Calculated properties

1. KRbGeF$_{6}$ (space group P312, #149): r2SCAN (remark: without LO-TO splitting) highest Γ-point phonon frequency 601 cm^-1
2. TlSrO$_{6}$I (space group P312, #149), -3% [1$\bar{1}$00] uniaxial strain, lateral dimensions fixed: SOGGA11 calculated VBM–CBM gap 2.58 eV
3. Hf3Zr2In3 (space group Immm): HSE06 bulk modulus 106 GPa
4. Hg$_{2}$AuAg$_{3}$O$_{8}$ (space group P$\bar{1}$, #2), +2% [100] uniaxial strain, lateral dimensions fixed: PBEsol energy relative to the unstrained structure 2.003 meV per atom, σ$_{uniaxial}$ (tensile > 0) 2.925 GPa
5. delafossite CuScO$_{2}$ (space group R$\bar{3}$m, #166), ε$_{biax}$ = +4.5% in the (11$\bar{2}$0) plane: PBEsol calculated E$_{g}$^dir 2.145 eV; vs lab value: unstrained CuScO2 (3-layer polytype, R-3m): optical gap 3.88 eV (powder, UV-vis absorption spectra)
6. SnAg$_{2}$PbS$_{4}$ (space group Imma, #74): PBEsol calculated VBM–CBM gap 0.00 eV
7. Co$_{7}$Cr$_{3}$ (space group C2/m, #12), in the unit cell of Cr$_{3}$Ir$_{7}$: r2SCAN near-Fermi-level density of states (DOS, window half-width ≈ 0.2 eV) 0.874 states/eV per atom, spin polarization near the Fermi level 39.75 %, maximum atom-resolved spin moment 3.106 μB
8. Ba$_{3}$Te$_{2}$O$_{9}$ (space group R$\bar{3}$m, #166): WC (remark: doubtful: it includes the strain energy of another functional's geometry) heat of formation -2.00 eV atom⁻¹
9. MgMn5Te6 (space group P3m1): HSE06 magnetic moment per atom 2.08 μ_B/atom
10. pyrochlore In$_{2}$Si$_{2}$O$_{7}$, +2% (001) biaxial strain, out-of-plane dimension fixed: GAM (remark: doubtful) harmonic mean of the directional hole effective masses 1.779 mₑ
11. BiTlCuCs (space group R3m, #160): PBEsol V/N 33.6 A^3/atom
12. ScSbS (space group P4/nmm): HSE06 calculated VBM–CBM gap 0.00 eV
13. NbTiSc$_{2}$Ge$_{2}$ (space group P$\bar{4}$m2, #115), +3% (001) biaxial strain, out-of-plane dimension fixed: r2SCAN near-Fermi-level density of states (DOS, window half-width ≈ 0.2 eV) 0.654 states/eV per atom, energy relative to the unstrained structure 24.64 meV per atom, average in-plane normal stress (+ tensile, − compressive) 6.997 GPa
14. PdWNb$_{6}$ (space group I4/mmm, #139): HSE06 calculated VBM–CBM gap 0.00 eV
15. HfGeSn2Se8 (space group P-1): rVV10 near-Fermi-level density of states (DOS, window half-width ≈ 0.4 eV) 0.524 states/eV per atom
16. hexagonal WO$_{3}$ (space group P6/mmm, #191), under +3.38% shear between [1$\bar{1}$00] and [0001]: AM05 (remark: doubtful) harmonic mean of the directional hole effective masses 1.822 mₑ
17. Ti3HfO (space group Pm-3m): HSE06 Poisson's ratio (Voigt–Reuss–Hill average) 0.260, isotropic aggregate V$_{P}$ 6.017 km/s, transverse sound velocity v$_{t}$ of the polycrystalline aggregate 3.426 km/s, Θ$_{D}$ (elastic) 459.5 K
18. C10H4N2S2 (space group P-1), at 4 GPa: rVV10 V/N 10.5 A^3/atom; vs lab value: C10H4N2S2 (P-1) at ambient pressure: volume 12.78 Å³/atom (173 K, diffraction)
19. HgAsSb (space group P3m1, #156), ε$_{biax}$ = +1% in the (0001) plane: mBEEF average in-plane normal stress (+ tensile, − compressive) 0.249 GPa
20. Cd$_{2}$BeSSe$_{2}$ (space group Imm2, #44): PET-OMAD-S (machine-learned potential) (remark: without LO-TO splitting) highest Γ-point phonon frequency 488 cm^-1
21. CrV$_{15}$ (space group Cmmm, #65): r2SCAN near-Fermi-level density of states (DOS, window half-width ≈ 0.4 eV) 1.508 states/eV per atom
22. CaSrSe$_{4}$ (space group C2/m, #12): SCAN near-Fermi-level density of states (DOS, window half-width ≈ 0.2 eV) 0.424 states/eV per atom
23. VSi$_{4}$C$_{5}$ (space group R3m, #160): MACE-MPA-0 (machine-learned potential) lowest optical-branch frequency at the BZ center (negative for an imaginary mode) 109.4 cm^-1
24. MnTiSb2 (space group P-3m1), on the lattice of MnHfSb2: r2SCAN mean nearest-neighbour distance 2.858 angstrom, mean Ti-site bond distance (CN = 8) 2.964 angstrom
25. Al$_{5}$Cu$_{2}$NiRh$_{2}$ (space group Cm, #8): HSE06 calculated VBM–CBM gap 0.00 eV
26. TiZrSrBaO$_{6}$ (space group F$\bar{4}$3m, #216), +4.5% [001] uniaxial strain: PBEsol+U energy relative to the unstrained structure 20.69 meV per atom, σ$_{uniaxial}$ (tensile > 0) 10.52 GPa
27. SnNbZr$_{2}$S$_{8}$ (space group P2/m, #10): r2SCAN+D3(BJ) heat of formation -1.35 eV atom⁻¹
28. SnCdK$_{2}$I$_{6}$ (space group R3, #146): MGGAC harmonic mean of the directional hole effective masses 0.825 mₑ
29. Sn$_{2}$InSb$_{3}$ (space group Cmcm, #63): PBEsol near-Fermi-level density of states (DOS, window half-width ≈ 0.4 eV) 0.508 states/eV per atom
30. AlZn$_{2}$NS$_{2}$ (space group Cmc2$_{1}$, #36): HSE06 V/N 16.3 A^3/atom
31. Mg$_{7}$CdS$_{6}$Se$_{2}$ (space group P3m1, #156), ε$_{biax}$ = +2% in the (0001) plane: MS0 harmonic mean of the directional hole effective masses 0.729 mₑ
32. TiAl2 (space group I41/amd), -1.5% biaxial strain in the (001) plane: PET-OMAD-S (machine-learned potential) V/N 15.2 A^3/atom; vs lab value: unstrained TiAl2 (Cmmm): volume 16.09 Å³/atom (diffraction)